DFT results

When Pd (Fm-3m) is calculated with DFT-r2SCAN, the volume is 14.9 Å3/atom. Experiment gives it a volume of 14.71 Å³/atom (diffraction).

When In2BAs2Sb (I-4m2) is calculated with MACE-MPA-0 (machine-learned potential) (remark: doubtful: it relaxed to a cell whose proportions differ from the given one's by over 8%), the volume is 25.3 Å3/atom.

When wurtzite MgTe is calculated with DFT-PBEsol, the volume is 33.4 Å3/atom. In experiments on it, the volume is 32.42 Å³/atom (diffraction).

When L12 AuAg3 (Pm-3m, No. 221) is calculated with DFT (LDA), the volume is 16.2 Å3/atom.